DFT results

Q: What does r2SCAN give for the trigonal Ga₂InN₃ (101̄0) surface (P3̄m1) (slab thickness = 8.0 Å)?
A: The calculated band gap Eg is 0.00 eV.

Q: What does MACE-MPA-0 (machine-learned potential) give for monoclinic IrPtSi₂ (P2₁/m)?
A: The V/N is 14.9 Å³/atom.

Task: estimate the PBEsol result for a 2D sheet of Mo₂S₆W.
Answer: ionization energy 5.90 eV

Task: estimate the MACE-MPA-0 (machine-learned potential) result for the orthorhombic GeSiTi (100) surface (Fdd2) (slab thickness = 4.9 Å).
Answer: surface energy per unit area 1.18 J m-2

Task: estimate the LAK result for Mn substituting for Sn in SnGe5 (P3m1) (1 in 4).
Answer: net spin magnetic moment per cell 3.656 Bohr magnetons and largest on-site spin moment 3.851 Bohr magnetons

Task: estimate the PBE result for monoclinic Sb₄SeTe₅ (Cm) (remark: doubtful: the gap is so narrow that the bands may be inverted).
Answer: effective mass of electrons 0.14 mₑ

Task: estimate the optB86b-vdW result for the (101) surface of CdIn2Se4 (I-42m) (10.6 Å film).
Answer: ionization energy 5.88 eV

Q: What does PBE give for a B substitutional on Si in rhombohedral Ge₂SiSn (R3m) (on 1 of 7 sublattice sites)?
A: The lattice parameter a is 4.106 angstrom, the c is 20.53 angstrom, the mean distance between the dopant and its 4 nearest neighbours is 2.192 angstrom and the ΔV/V (per-atom volumes) is -3.296 %.

Task: estimate the PBEsol result for a neutral O self-interstitial in rutile-type O₂Ru (24 atoms/cell).
Answer: mean density of states in a window of roughly ±0.4 eV centred on EF 0.629 states/eV per atom

Task: estimate the PBEsol result for fluorite-type SrCl2 (Fm-3m).
Answer: V/N 27.4 Å³/atom
When it is measured, the volume is 28.30 Å³/atom (diffraction).

Q: What does WC give for the rhombohedral FeNaO₂ (112̄0) surface (R3̄m) (slab thickness = 7.1 Å)?
A: The mean density of states in a window of roughly ±0.2 eV centred on EF is 0.682 states/eV per atom, the spin polarisation near the Fermi level is -44.45 % and the largest on-site spin moment is 3.376 Bohr magnetons.

Task: estimate the HSE06 result for a neutral Se-site vacancy in a sheet of GeSSe (-1% in-plane biaxial strain, 36-atom supercell) (remark: doubtful).
Answer: net spin magnetic moment per cell 0.000 Bohr magnetons

Task: estimate the PBE0 result for the monoclinic Al₂InO₆Sc (010) surface (P2₁/c) (slab thickness = 5.1 Å).
Answer: conduction band minimum below the vacuum level 3.08 eV

Q: What does PBE give for a Zn substitutional on Al in chalcopyrite AlGaN₂ (on 1 of 8 sublattice sites) (remark: doubtful)?
A: The net spin magnetic moment per cell is 0.331 Bohr magnetons and the largest on-site spin moment is 0.053 Bohr magnetons.

Task: estimate the LDA result for TiO2-II (Pbcn).
Answer: lattice parameter a 4.505 angstrom, unit-cell edge length b 5.445 angstrom, c 4.854 angstrom, ρ 4.455 g/cm^3, ⟨dNN⟩ 1.863 angstrom and smallest interatomic separation 1.863 angstrom
Experiment gives it a = 4.531, b = 5.501, c = 4.906 Å (powder, on the paper's own axes) and a density of 4.37 g/cm³ (srilankite).

Q: What does r2SCAN give for an O substitutional on N in hexagonal N₂TaW (P6̄m2) (on 1 of 18 sublattice sites)?
A: The lattice parameter a is 2.900 angstrom, the c is 5.825 angstrom, the mean distance between the dopant and its 6 nearest neighbours is 2.297 angstrom and the ΔV/V (per-atom volumes) is 0.811 %.